First-principles data

CuGaSeS (Cc) (at 600 K) was studied in r²SCAN, where its a-axis phonon thermal conductivity κ$_{ph}$ equals 3.4 W/m-K, its phonon thermal conductivity along b equals 3.0 W/m-K and its κ$_L$,c equals 3.6 W/m-K. Within r²SCAN, monoclinic ScAsO$_3$ (C2/c) (at 600 K) is found to have a frequency below which phonons contribute 50% of κ$_L$ in 100 nm grains of 70 cm^-1 and a frequency below which phonons contribute 90% of κ$_L$ in 100 nm grains of 271 cm^-1. Within r2SCAN and r2SCAN+rVV10, BaAgAuSnSe4 (C2) is found to have a static dielectric constant κ of 12.4. Within r2SCAN + spin-orbit coupling, monoclinic BiRuTe (P2$_1$/c) (remark: The undoped crystal's own electrons and holes change the coefficient by 10 μV/K or more up to 10¹⁹ per cm³ at 600 K and up to 10²⁰ at 900 K, and the second set's often at heavier doping and lower temperature too. Those values, of which some even have their sign reversed, hang on the gap, and on giving electrons and holes the same relaxation time. r2SCAN usually makes a gap too narrow. HSE06 gives these bands a gap of 0.76 eV) is found to have a lowest principal conductivity over scattering time at room temperature without doping of 0.00056 ×10¹⁸ per Ω m s, a lowest principal conductivity over scattering time at 600 K without doping of 0.092 ×10¹⁸ per Ω m s and a lowest principal conductivity over scattering time at 900 K without doping of 0.70 ×10¹⁸ per Ω m s. Within r²SCAN, tetragonal Mg$_2$NF (I4$_1$/amd) is found to have an average linear coefficient of thermal expansion (CTE) at 100 K of 2.9 ×10⁻⁶ K⁻¹, an average linear coefficient of thermal expansion (CTE) at 200 K of 8.2 ×10⁻⁶ K⁻¹, an average linear coefficient of thermal expansion (CTE) at room temperature of 10.7 ×10⁻⁶ K⁻¹, an average linear coefficient of thermal expansion (CTE) at 400 K of 11.9 ×10⁻⁶ K⁻¹, an average linear coefficient of thermal expansion (CTE) at 500 K of 12.6 ×10⁻⁶ K⁻¹ and an average linear coefficient of thermal expansion (CTE) at 700 K of 13.2 ×10⁻⁶ K⁻¹. tetragonal MnPt (platinum manganese) (P4/mmm) was studied in r²SCAN, where its compressive thermal stress along a per unit temperature rise in a fixed cell at room temperature equals 5.7 MPa/K, its ∂P$_b$/∂T at constant strain at room temperature equals 5.7 MPa/K and its compressive thermal stress along c per unit temperature rise in a fixed cell at room temperature equals 5.2 MPa/K. P-type transport in rhombohedral SnS$_2$ (stannic sulfide) (R$\bar{3}$m) was studied in r2SCAN + spin-orbit coupling, where its S (900 K, doping 1e+18 cm⁻³) equals 827 μV/K, its S (900 K, doping 1e+19 cm⁻³) equals 630 μV/K, its S (900 K, doping 1e+20 cm⁻³) equals 432 μV/K and its S (900 K, doping 1e+21 cm⁻³) equals 243 μV/K. Within r²SCAN, tetragonal LaRh$_2$B$_2$C (I4/mmm) is found to have a root mean square atomic displacement (C, ∥ c, 298 K) of 0.068 angstrom and a u$_{rms}$,⊥c(C, 298 K) of 0.082 angstrom. Within r2SCAN+rVV10, γ-In2Se3 (P61) is found to have a one-dimensional rms displacement of In atoms at 0 K of 0.044 angstrom and a one-dimensional rms displacement of Se atoms at 0 K of 0.046 angstrom. Within r2SCAN and r2SCAN+rVV10, tetragonal VO(PO$_4$) (oxovanadium(V) phosphate) (P4/n) is found to have an electronic dielectric constant of 4.21, a lattice contribution to the permittivity ε$_{latt}$ of 9.21, a real part of the refractive index of 2.05, a linear birefringence of 0.437, a reflectivity below the band gap of 0.119 and an α$_e$ of 9.73 Å³ per formula unit. rhombohedral Ag$_3$TaSe$_3$S (R3m) (at 300 K) was studied in r2SCAN+rVV10, where its lattice thermal conductivity along the a axis within a single 100 nm grain equals 0.99 W/m-K, its intragranular κ$_{lat}$ along the b axis (grain size 100 nm) equals 0.99 W/m-K and its c-axis lattice thermal conductivity of a single 100 nm grain equals 1.1 W/m-K. monoclinic Cd$_2$Sn$_2$SbAs$_3$ (C2) was studied in r2SCAN+rVV10, where its DOS at E$_F$ with SOC equals 0.002 per eV per atom. CrB4 (Pnnm) was studied in r²SCAN, where its average linear coefficient of thermal expansion (CTE) at 100 K equals 0.6 ×10⁻⁶ K⁻¹, its average linear coefficient of thermal expansion (CTE) at 200 K equals 3.0 ×10⁻⁶ K⁻¹, its average linear coefficient of thermal expansion (CTE) at room temperature equals 5.1 ×10⁻⁶ K⁻¹, its average linear coefficient of thermal expansion (CTE) at 400 K equals 6.4 ×10⁻⁶ K⁻¹, its average linear coefficient of thermal expansion (CTE) at 500 K equals 7.2 ×10⁻⁶ K⁻¹ and its average linear coefficient of thermal expansion (CTE) at 700 K equals 8.1 ×10⁻⁶ K⁻¹. Free carriers (electrons) in tetragonal LaAlGe (lanthanum aluminum germanide) (I4$_1$md) was studied in HSE06 + spin-orbit coupling, where its S (900 K, doping 1e+18 cm⁻³) equals 6 μV/K, its S (900 K, doping 1e+19 cm⁻³) equals 5 μV/K, its S (900 K, doping 1e+20 cm⁻³) equals -11 μV/K and its S (900 K, doping 1e+21 cm⁻³) equals -85 μV/K. orthorhombic Sr$_2$ZnSnO$_5$ (Cmc2$_1$) was studied in r²SCAN, where its calculated lowest direct bandgap including spin-orbit interaction equals 2.36 eV. rhombohedral Cu$_3$MgFe$_2$O$_8$ (R$\bar{3}$m) (at 600 K) was studied in r2SCAN+U, where its phonon frequency at which cumulative κ$_{lat}$ reaches 50% of the total equals 83 cm^-1 and its phonon frequency at which cumulative κ$_{lat}$ reaches 90% of the total equals 219 cm^-1. Within r2SCAN and PBEsol, orthorhombic GdPS (Pnma) is found to have a strongest IR peak position of 234 cm^-1, an intensity of the strongest IR band of 309 km/mol, a sum of infrared (IR) band intensities of 1023 km/mol and an ω$_{LO}$,max of 392 cm^-1. Within r²SCAN, cubic Nb$_6$AlTe (Pm$\bar{3}$) is found to have an electron-phonon interaction constant λ$_{el}$-ph of 1.51, a partial λ of the lowest three phonon branches relative to λ$_{tot}$ of 16 %, a superconducting transition temperature of 24 K, a T$_c$ (anisotropic) of 26 K, a McMillan superconducting critical temperature of 22 K and a T$_c$^AD of 25 K. Measurements on PrB3O6 (C2/c) find a volume of 10.23 Å³/atom (diffraction). PrB3O6 (C2/c) was studied in r²SCAN, where its atomic volume equals 10.3 Å³ per atom. Within r²SCAN, BaSrGeO4 (P212121) is found to have a Ge a-axis RMS displacement at 298 K of 0.071 angstrom, a b-axis RMS displacement of Ge at 298 K of 0.071 angstrom, a root mean square atomic displacement (Ge, ∥ c, 298 K) of 0.070 angstrom, an O a-axis RMS displacement at 298 K of 0.113 angstrom, a b-axis RMS displacement of O at 298 K of 0.109 angstrom and a root mean square atomic displacement (O, ∥ c, 298 K) of 0.116 angstrom. Within HSE06 + spin-orbit coupling, free carriers (electrons) in monoclinic Rb$_2$PaF$_7$ (C2/c) (remark: The electrons are so heavy that they may hop rather than move in bands, which the calculation assumes) is found to have a S (900 K, doping 1e+18 cm⁻³) of -890 μV/K, a S (900 K, doping 1e+19 cm⁻³) of -692 μV/K, a S (900 K, doping 1e+20 cm⁻³) of -493 μV/K and a S (900 K, doping 1e+21 cm⁻³) of -294 μV/K. Within r²SCAN, tetragonal Ag$_4$ZrS$_4$ (I$\bar{4}$2m) is found to have a largest longitudinal piezoelectric stress constant of 0.27 C/m², a magnitude of d$_h$ of 0.0 pC/N and a max. e31,f (clamped film) of 0.43 C/m². Within HSE06 + spin-orbit coupling, p-type transport in orthorhombic Mg$_2$SiO$_4$ (dimagnesium silicate) (Cmc2$_1$) is found to have a S (600 K, doping 1e+18 cm⁻³) of 794 μV/K, a S (600 K, doping 1e+19 cm⁻³) of 596 μV/K, a S (600 K, doping 1e+20 cm⁻³) of 398 μV/K and a S (600 K, doping 1e+21 cm⁻³) of 204 μV/K. Within r²SCAN, trigonal SrTiIrO$_6$ (P312) is found to have a frequency of the highest phonon mode of 715 cm^-1, a DOS-weighted average phonon frequency ω$_{av}$ of 353 cm^-1, a Debye temp. (from avg. phonon frequency) of 677 K, a largest gap in the phonon spectrum of 55 cm^-1, a ZPVE of 65.6 meV/atom and a constant-volume specific heat capacity at 298 K of 0.404 J/(g K).